| Formula | Symmetry | System | expt. | Functional | Remark | Result |
|---|---|---|---|---|---|---|
| InGa₃Sb₂As₂ | #6 | - | - | HSE06 | - | volume 27.2 Å³ per atom |
| BaTaP₂ | #166 | - | - | HSE06 | - | elastic constant C13 65.49 GPa; elastic constant C33 183.1 GPa; elastic constant C44 82.04 GPa; Poisson's ratio (Hill average) 0.252; longitudinal speed of sound in a polycrystal 4.814 km/s; transverse speed of sound in a polycrystal 2.771 km/s |
| anatase TiO2 | I41/amd | - | - | GGA-PBEsol | doubtful: the differences between the cells may be largely numerical noise or rounding | lowest optical phonon at the zone centre (negative if imaginary) 134.3 cm⁻¹ |
| Cd₅S₃SeTe | #160 | - | - | PET-OMat-S (machine-learned potential) | - | bulk modulus 46 GPa |
| Au₂ZnAsS₄ | #121 | - | - | SG4 | - | formation energy 0.00 eV per atom |
| L10 NiPt | #123 | - | Pt0.5Ni0.5 (alloy, Fm-3m): formation enthalpy -9.264 kJ/mol (298 K, solid solution, from solid Pt and Ni) | r²SCAN | - | formation energy -0.13 eV per atom |
| Cs₂K₂CdP₂ | #166 | - | - | SCAN | - | volume 40.7 Å³ per atom |
| paramontroseite vanadium dioxide | - | +1% isotropic strain within the (001) plane | unstrained VO2 (Pnma): volume 11.21 Å³/atom (diffraction) | HSE06 | - | volume 10.8 Å³ per atom |
| Hf₂ZnAl₃ | #166 | - | - | HSE06 | - | density of states within about 0.2 eV of the Fermi level 0.294 states/eV per atom |
| LaPt₄Ag | #216 | - | - | MS-B86bl | - | volume 18.2 Å³ per atom |
| CsRbCaCl₄ | #107 | +1.2% isotropic strain within the (001) plane | - | AM05 | - | volume 35.6 Å³ per atom |
| LaAg₂InO₄ | #164 | - | - | GGA-PBEsol | - | mean electron effective mass 0.37 electron masses |
| AlB₂N₃ | #44 | 2 GPa | - | r²SCAN | - | longest distance from B to its first shell of neighbours 1.635 Å; change in volume -0.640 % |
| Mg2CoAg | P4/mmm | on the lattice of Mg2PtAg | - | GGA-PBEsol | doubtful | mean Fermi velocity 3.271 10⁵ m/s |
| SrMg₂N₂ | #164 | - | - | PET-OMAD-S (machine-learned potential) | - | shear modulus (Hill average) 75.15 GPa; Young's modulus (Hill average) 179.3 GPa; elastic constant C11 193.3 GPa; elastic constant C12 50.71 GPa; elastic constant C13 49.96 GPa; elastic constant C33 188.6 GPa |
| Co₂HfSi₂ | #139 | +2% (110) biaxial strain, out-of-plane dimension fixed | - | GGA-PBEsol | - | lowest optical phonon at the zone centre (negative if imaginary) 124.1 cm⁻¹ |
| zinc blende SiGe | - | +1.2% isotropic strain within the (111) plane | - | GGA-PBEsol | - | energy relative to the unstrained cell 3.612 meV/atom; mean in-plane stress, positive in tension 2.225 GPa |
| Zn₂Si₂Sb₃As | #5 | - | - | LDA | - | energy of mixing from ZnSiAs2 and ZnSiSb2 in the I-42d structure 13.49 meV/atom |
| CV₂ | #164 | +1.2% uniaxial strain parallel to [112̄0] | - | GFN1-xTB (tight binding) | - | energy relative to the unstrained cell 1.164 meV/atom; uniaxial stress, positive in tension 2.341 GPa |
| Ag₉Li | #123 | - | - | GGA-PBEsol | - | formation energy -0.04 eV per atom |
| TaNb₂W₃C₃ | #156 | - | - | PET-OMat-S (machine-learned potential) | - | elastic constant C44 102.3 GPa; Poisson's ratio (Hill average) 0.296; longitudinal speed of sound in a polycrystal 5.650 km/s; transverse speed of sound in a polycrystal 3.040 km/s; elastic Debye temperature 425.5 K |
| VMo | #65 | - | - | r2SCAN+D3(BJ)-ATM | - | volume 14.3 Å³ per atom |
| CsScS2 | C2/c | - | - | GW (G0W0@HSE06) | - | computed band gap 4.87 eV |
| Cs₂SnCl₅Br | #107 | - | - | PBE0 | - | computed band gap 4.27 eV |
| CsRbCd2Bi2 | P4mm | - | - | r2SCAN+SOC | - | volume 38.5 Å³ per atom |
| Sc6InAgZn4 | I4/mmm | - | - | MACE-MPA-0 (machine-learned potential) | - | elastic constant C44 61.75 GPa; Poisson's ratio (Hill average) 0.256; longitudinal speed of sound in a polycrystal 4.628 km/s; transverse speed of sound in a polycrystal 2.652 km/s; elastic Debye temperature 324.8 K |
| Sr₃OSe₂ | #164 | - | - | DD-r2SCANH | - | computed smallest direct gap 4.119 eV |
| LaPtP | #187 | - | - | PET-OMAD-S (machine-learned potential) | - | bulk modulus 125 GPa |
| Co₂B (dicobalt boride) | #140 | 8 GPa | Co2B (I4/mcm) at ambient pressure: band gap 0 eV (a metal, no gap) | HSE12s | doubtful: it relaxed to a cell whose proportions differ from the given one's by over 8% | computed band gap 0.00 eV |
| Zr₅NbC₂N₄ | #187 | - | - | PET-OMAD-S (machine-learned potential) | - | volume 11.8 Å³ per atom |
| Cd2Hg3STe4 | R3m | - | - | GGA-PBEsol | - | elastic constant C44 12.54 GPa; Poisson's ratio (Hill average) 0.355; longitudinal speed of sound in a polycrystal 2.987 km/s; transverse speed of sound in a polycrystal 1.416 km/s; elastic Debye temperature 148.8 K |
| primitive-mixed CuAu CZTS | - | - | - | rev-vdW-DF2 | - | density of states within about 0.4 eV of the Fermi level 0.182 states/eV per atom |